Simulation summary

[DFT-r2SCAN] O5 Pt1 Y2 (Immm, orthorhombic): volume = 13.2 Å³ per atom
[DFT-r2SCAN] Au1 Ge1 Nb1 O5 (P21/c, monoclinic): volume = 11.8 Å³ per atom
[DFT-r2SCAN] Ge1 Mn1 Ti6 (Pmmn, orthorhombic): volume = 16.4 Å³ per atom
[DFT-r2SCAN] K2NiF4-type La2NiO4: volume = 13.4 Å³ per atom [experiment: volume 13.61 Å³/atom (diffraction)]
[DFT-r2SCAN] Hf1 O6 Ti2 (Fddd, orthorhombic): volume = 12.3 Å³ per atom
[r2SCAN+rVV10] Ag1 Cu2 O4 Sb1 (P2/c, monoclinic): volume = 12.5 Å³ per atom
[DFT-r2SCAN] Mn3 Mo1 N4 (P4/mmm, tetragonal): volume = 10.4 Å³ per atom
[DFT-r2SCAN] Al2 O5 Si1 (C2, monoclinic): volume = 12.2 Å³ per atom [experiment: Al2 O5 Si1 (P-1): volume 9.17 Å³/atom (298 K, diffraction)]
[DFT-r2SCAN] Al1 Pt4 Sc1 (Pmn21, orthorhombic): volume = 15.5 Å³ per atom
[r2SCAN+rVV10] Ge1 Mo1 O5 (Cc, monoclinic): volume = 10.8 Å³ per atom
[r2SCAN+rVV10] BeMoO4 (P-3), no spin: volume = 16.4 Å³ per atom
[DFT-r2SCAN] Li1 O6 U1 V1 (P21/c, monoclinic): volume = 13.9 Å³ per atom
[r2SCAN+U] NaCe2Cl6 (P42/m): volume = 23.8 Å³ per atom
[DFT-HSE06] Mo1 O5 V2 (C2/c, monoclinic): volume = 10.8 Å³ per atom
[DFT-r2SCAN] CrNb9O6 (P4mm): volume = 13.8 Å³ per atom
[DFT-r2SCAN] Ho1 Sn1 Ti3 (I4/mmm, tetragonal): volume = 21.3 Å³ per atom